Calculations on β-V2Mg2O7 with PBEsol yield a V/N of 12.1 Å^3/atom. Experiment gives it a volume of 12.13 Å³/atom (diffraction).